Computed values

DFT-PBE predicts that K4CdAs2 (space group #166) has a total magnetic moment per atom of 0.00 μB/atom.

DFT-PBEsol predicts that BaCu2O2 (space group #21) has a volume per atom of 19.1 Å^3/atom. In the lab, BaCu2O2 (I41/amd) shows a volume of 16.48 Å³/atom (diffraction).

r²SCAN+U predicts that NaLaVO4 (space group #107) has a density of 5.18 g cm⁻³ and a formation energy ΔEcp relative to the most competing phases of 66 meV atom⁻¹.

r²SCAN+rVV10 gives Ag2UCl6 (space group #174) a largest site-resolved magnetic moment of 1.92 μ_B, a magnetization of 0.00 T and an energy by which FM order is favored over the best competing order of -5 meV per magnetic atom.

rev-vdW-DF2 predicts that PmO(NO3) (space group #59) has a volume per atom of 12.1 Å^3/atom.

DFT-r2SCAN predicts that Ho3Ni3Ga (space group #63) has a volume per atom of 18.4 Å^3/atom.

r²SCAN+U predicts that SrNiSi2O6 (space group I4) has a density of 3.90 g cm⁻³ and a formation energy ΔEcp relative to the most competing phases of 128 meV atom⁻¹.

r²SCAN+rVV10 predicts that NbO(PO4) (space group C2) has a total magnetic moment per atom of 0.00 μB/atom.